{"formula": "marcasite-type OsAs2", "case": "r²SCAN-relaxed geometry", "xc": "evGW0", "computed least direct gap [eV]": 1.27}
{"formula": "tetragonal magnesium fluoride", "case": "r²SCAN-relaxed geometry", "observed": "band gap 12.4 eV (reflectance)", "xc": "G0W0 from r2SCAN", "computed least direct gap [eV]": 12.57}
{"formula": "orthorhombic mercury dichloride (HgCl2)", "sg": "No. 62", "case": "at the r2SCAN+rVV10 geometry", "observed": "band gap 4.4 eV", "xc": "HISS", "computed least direct gap [eV]": 4.84}
{"formula": "orthorhombic Ga2Ru", "sg": "No. 70", "xc": "hybrid DFT (HSE06)", "computed least direct gap [eV]": 1.50}
{"formula": "defect chalcopyrite CdIn2Te4", "sg": "I-4", "case": "on the r2SCAN+rVV10 structure", "observed": "smallest direct gap 1.25 eV", "xc": "evGW0", "computed least direct gap [eV]": 1.96}
{"formula": "monoclinic iron phosphorus trisulfide (FePS3)", "sg": "No. 12", "xc": "DFT (r2SCAN)", "computed least direct gap [eV]": 0.65}
{"formula": "yellow indium(I) chloride", "case": "at the r2SCAN+rVV10 geometry", "xc": "r2SCAN0", "computed least direct gap [eV]": 3.44}
{"formula": "tetragonal TlS", "sg": "I4/mcm", "case": "on the r2SCAN+rVV10 structure", "observed": "TlS (TlS II, α-NaFeO2 type, R-3m): optical gap 1.0 eV (298 K, metastable high-pressure phase, measured at ambient pressure; approximate, ±0.1 eV, optical absorption)", "xc": "r2SCAN0", "computed least direct gap [eV]": 2.38}
{"formula": "cubic zirconium(IV) nitride", "observed": "band gap 1.6 eV (cubic (c-Zr3N4))", "xc": "B3LYP", "computed least direct gap [eV]": 2.16}
{"formula": "monoclinic disodium octaborate (Na2B8O13)", "sg": "No. 14", "xc": "SCAN", "computed least direct gap [eV]": 6.15}
{"formula": "K3B6O10Br", "sg": "R3m", "case": "on the r2SCAN structure", "xc": "DD-RSH-CAM with spin-orbit coupling", "computed least direct gap [eV]": 8.70}
{"formula": "half-Heusler PdErSb", "xc": "rev-vdW-DF2", "remark": "4f levels left out", "computed least direct gap [eV]": 0.80}
{"formula": "orthorhombic ScSI", "sg": "No. 59", "case": "at the r2SCAN+rVV10 geometry", "xc": "G0W0 from r2SCAN", "computed least direct gap [eV]": 3.47}
{"formula": "hexagonal RbScSe2O6", "sg": "No. 186", "case": "r²SCAN-relaxed geometry", "observed": "optical gap 4.9 eV (298 K, UV-vis diffuse reflectance)", "xc": "HISS", "computed least direct gap [eV]": 6.78}
{"formula": "antifluorite lithia", "xc": "DFT (r2SCAN)", "computed least direct gap [eV]": 6.14}
{"formula": "Tl3AsS4", "sg": "Pnma", "case": "on the r2SCAN+rVV10 structure", "observed": "band gap 1.8 eV", "xc": "CAM-B3LYP", "computed least direct gap [eV]": 4.84}
{"formula": "monoclinic manganese phosphorus trisulfide (MnPS3)", "sg": "No. 12", "observed": "band gap 3.0 eV (monoclinic)", "xc": "vdW-DF3-opt2", "computed least direct gap [eV]": 1.07}
{"formula": "cyanospinel potassium tetracyanocadmate", "xc": "LAK", "computed least direct gap [eV]": 6.43}
{"formula": "orthorhombic MgCu2SiS4", "sg": "No. 31", "observed": "band gap 3.2 eV (powder, UV/Vis/NIR diffuse reflectance)", "xc": "RPBE", "computed least direct gap [eV]": 1.57}
{"formula": "antifluorite potassium selenide", "xc": "DFT-PBEsol", "computed least direct gap [eV]": 2.27}
{"formula": "demicheleite-(I) (BiSI)", "sg": "Pnma", "observed": "smallest direct gap 1.63 eV (room-temperature photoluminescence peak)", "xc": "revTPSS", "computed least direct gap [eV]": 1.86}
{"formula": "tetragonal Ga5Ba4LiSe12", "sg": "No. 114", "xc": "HSE06+D3", "computed least direct gap [eV]": 3.04}
{"formula": "BaSi2O5", "sg": "Pnma", "xc": "B3LYP", "computed least direct gap [eV]": 6.95}
{"formula": "cubic calcium titanium oxide", "observed": "CaTiO3 (orthorhombic perovskite, Pnma): smallest direct gap 3.5 eV (Gamma-Gamma, approximate)", "xc": "vdW-DF2", "computed least direct gap [eV]": 2.31}